Simulation summary

| crystal | space group | experiment | method | remark | calculated band gap [eV] |
|---|---|---|---|---|---|
| AcCl<sub>6</sub>Y | P-6, hexagonal | - | r²SCAN+rVV10 | - | 4.99 |
| CoH<sub>6</sub>NiRb | Imma, orthorhombic | - | r²SCAN | - | 0.00 |
| BClN<sub>2</sub>Sr<sub>2</sub> | Pnma, orthorhombic | - | evGW0 | - | 4.95 |
| LiLuSe2 | R-3m | - | r²SCAN | - | 2.10 |
| CsCl-type AuHo | - | - | PBE | 4f levels left out | 0.00 |
| ordered GeSe<sub>0.5</sub>S<sub>0.5</sub> | Pmc2<sub>1</sub>, orthorhombic | GeSe0.5S0.5 (alloy, Pnma): band gap 1.28 eV (optical absorption) | HSE06 | - | 0.41 |
| HHgSbSr | P3m1, trigonal | - | r²SCANh | - | 0.94 |
| Ta3O7F | Cmm2 | - | an optimally tuned hybrid with spin-orbit coupling | - | 3.97 |